First-principles data

Task: estimate the WC result for rock-salt ZnO (Fm-3m) (at 3 GPa).
Answer: computed lowest direct bandgap 2.376 eV
Experimentally, ZnO (P63mc) at ambient pressure has a band gap of 3.4 eV.

Task: estimate the RPBE result for cubic cadmium telluride (+1.5% isotropic strain within the (001) plane).
Answer: computed lowest direct bandgap 0.729 eV
Experiment gives unstrained CdTe (zinc blende, F-43m) a band gap of 1.5 eV.

Q: What does LDA give for CaAl2Si2-type Cd₂BaAs₂?
A: The computed lowest direct bandgap is 0.243 eV.
Experiment gives it a band gap of 0.73 eV (powder, photoluminescence).

Q: What does HSE06 give for KH (Fm-3m) (on the lattice of RbH)?
A: The computed lowest direct bandgap is 4.159 eV.